First-principles data

## LaMo3B3 (Pm-3n, #223)
DFT (r2SCAN) results
calculated band gap E_g: 0.00 eV

## alpha-sodium metavanadate
DFT (r2SCAN) results
calculated band gap E_g: 3.62 eV
experiment: band gap 3.1 eV (powder, 295 K, diffuse reflectance)

## delafossite copper aluminum oxide (R-3m, #166)
TASK results
calculated band gap E_g: 2.73 eV

## AlOCl (aluminum oxychloride) (Pmmn, #59)
hybrid DFT (HSE06) results
calculated band gap E_g: 7.33 eV

## LiMgH3 (R32, #155)
hybrid DFT (HSE06) results
calculated band gap E_g: 5.02 eV

## LaRhSb (F-43m, #216)
DFT (r2SCAN) results
calculated band gap E_g: 0.00 eV
experiment: LaRhSb (Pnma): band gap 0 eV (a metal, no gap)

## CuTaS3 (Pnma, #62)
hybrid DFT (HSE06) results
calculated band gap E_g: 1.15 eV
experiment: band gap 1.24 eV (photoluminescence)

## cubic CsPbF3 (Pm-3m)
hybrid DFT (HSE06) results
calculated band gap E_g: 3.81 eV

## BeB2S4 (I-4)
DFT (r2SCAN) results
calculated band gap E_g: 2.72 eV

## K3ThSbO6 (R-3c)
DFT (r2SCAN) results
calculated band gap E_g: 2.82 eV

## LiAl3Ti2O9 (P-3)
hybrid DFT (HSE06) results
calculated band gap E_g: 5.01 eV

## YAgSe2 (Pnma)
DD-r2SCANH with spin-orbit coupling results
calculated band gap E_g: 3.01 eV

## YBi2O4I (P4/mmm, #123)
hybrid DFT (HSE06) results
calculated band gap E_g: 2.25 eV

## LuSc(PO4)2 (I-4m2, #119)
hybrid DFT (HSE06) results
calculated band gap E_g: 6.44 eV

## K7CuSc8Cl16F16 (Fmm2, #42)
hybrid DFT (HSE06) results
calculated band gap E_g: 3.87 eV

## As2TeSe2 (P21/c)
hybrid DFT (HSE06) results
calculated band gap E_g: 1.64 eV
experiment: As2TeSe2 (amorphous): optical gap 1.0 eV (298 K, photon energy where absorption coefficient is about 8 cm-1, optical transmission)

## Ruddlesden-Popper Sr2TiO4 (I4/mmm)
hybrid DFT (HSE06) results
calculated band gap E_g: 3.52 eV
experiment: band gap 3.33 eV (Ruddlesden-Popper n=1 layered perovskite, tetragonal, powder, UV-Vis diffuse reflectance)

## Lu3Pd4 (R-3)
DFT (r2SCAN) results
calculated band gap E_g: 0.00 eV

## BaInGeH (P3m1)
r2SCAN+rVV10 results
calculated band gap E_g: 0.62 eV

## LiBeP (P4/nmm)
DFT (r2SCAN) results
calculated band gap E_g: 1.52 eV

## ScOBr (scandium oxybromide) (Pmmn, #59)
HSE06+D3 results
calculated band gap E_g: 4.86 eV

## TiBrCl (P-3m1, #164), no spin
HSE06+D3 results
calculated band gap E_g: 1.11 eV

## Pr2Co2B2Br (I4/mmm, #139)
DFT (r2SCAN) results
remark: 4f levels left out
calculated band gap E_g: 0.00 eV

## CaPbHg3Cl12 (C2, #5)
HSE06+D3 results
calculated band gap E_g: 2.51 eV